LaIr2Al2 [I4/mmm, No. 139] / DFT (r2SCAN) / density of states within about 0.2 eV of the Fermi level 0.490 states/eV per atom / Drude plasma energy (mean over directions) 4.470 eV / Drude plasma energy (in the basal plane) 3.564 eV / Drude plasma energy (along c) 5.876 eV / resistivity times mean free path, ρλ (mean over directions) 14.56 10⁻¹⁶ Ω m² / resistivity times mean free path, ρλ (in the basal plane) 22.27 10⁻¹⁶ Ω m²
Ca6AgAuAl4 [I4/mmm, No. 139] / DFT (PBEsol) / energy of formation -0.31 eV/atom
KTl3Br4 [Pm-3m] / TASK / hole mass (harmonic mean over directions) 0.498 m_e
thortveitite-type dicalcium diarsenate / hybrid DFT (HSE06) / calculated smallest direct gap 5.702 eV
cubic Mn2RuSn [F-43m, No. 216], under biaxial strain of -0.5% in the (111) plane / DFT (LDA) / density of states within about 0.2 eV of the Fermi level 1.597 states/eV per atom / mean Fermi velocity 1.405 10⁵ m/s / spin polarisation near the Fermi level -24.75 % / largest spin moment on one atom 3.108 μB
SrPt2SiAl [I-4m2, No. 119], in the SrPt2GaAl lattice / MS0 / density of states within about 0.2 eV of the Fermi level 0.449 states/eV per atom
Bi4Te4SeS [P2/m] / HSE06+D3(BJ) / calculated band gap 0.44 eV
MgLaScCd [F-43m, No. 216] / DFT (LDA) / energy of formation -0.17 eV/atom
K2AuI [Fm-3m] / hybrid DFT (HSE06) / calculated smallest direct gap 2.931 eV
Cs2Hg3Zr2S8 [P-1] / DFT (r2SCAN) / lowest optical phonon at the zone centre (negative if imaginary) 13.77 cm⁻¹ / mean electronic relative permittivity 4.838 / long-wavelength refractive index (mean over directions) 2.200
LaIn2HgSi [I4mm] / HISS / calculated band gap 0.00 eV
aluminium arsenide (AlAs) [P4_2/mnm, No. 136] / SCAN+rVV10 / volume 23.8 Å³/atom; vs experiment: AlAs (F-43m): volume 22.67 Å³/atom (diffraction)
infinite-layer SrCuO2 [P4/mmm, No. 123], under biaxial strain of -0.8% in the (001) plane / DFT (LDA) / volume 12.3 Å³/atom
Sn5C [P-6m2, No. 187] / DFT (r2SCAN) (remark: without LO-TO splitting) / top optical phonon 518 cm-1
SnPb4SeTe4 [C2/m, No. 12] / GAM / energy of formation -0.30 eV/atom
Au2AgSn2 [P3m1, No. 156] / BLYP (remark: doubtful: it relaxed to a cell whose proportions differ from the given one's by over 8%) / density of states within about 0.2 eV of the Fermi level 0.432 states/eV per atom
Ba3Hf2PbO9 [P-3m1, No. 164] / DFT (PBEsol) / calculated band gap 2.97 eV
antiperovskite Ca3PbO [Pm-3m, No. 221] / hybrid DFT (HSE06) / highest zone-centre vibration of the computed cell 336.8 cm⁻¹
SrPdH2 [R-3m, No. 166] / vdW-DF-cx / volume 16.7 Å³/atom
ordered Na0.5Li1.5BF5 [C2/m, No. 12], under biaxial strain of +1% in the (001) plane / DFT (r2SCAN) / lowest optical phonon at the zone centre (negative if imaginary) 47.29 cm⁻¹
AlB2N3 [Cmc2_1, No. 36], at 4 GPa / DFT (r2SCAN) (remark: without LO-TO splitting) / top optical phonon 1141 cm-1
Ca3Hf2PbO9 [P-3m1, No. 164] / hybrid DFT (HSE06) / calculated smallest direct gap 4.730 eV
Au2CdSnS3Se [Cm, No. 8] / PET-MAD-S 1.6 (machine-learned potential) / shear modulus (Hill average) 15.12 GPa / Young's modulus (Hill average) 40.45 GPa / Poisson's ratio (Hill average) 0.338 / longitudinal speed of sound in a polycrystal 3.033 km/s / transverse speed of sound in a polycrystal 1.501 km/s / elastic Debye temperature 172.1 K
MgCN2 [R-3m], -1.6% uniaxial strain along [11-20] / DFT (r2SCAN) / volume 10.7 Å³/atom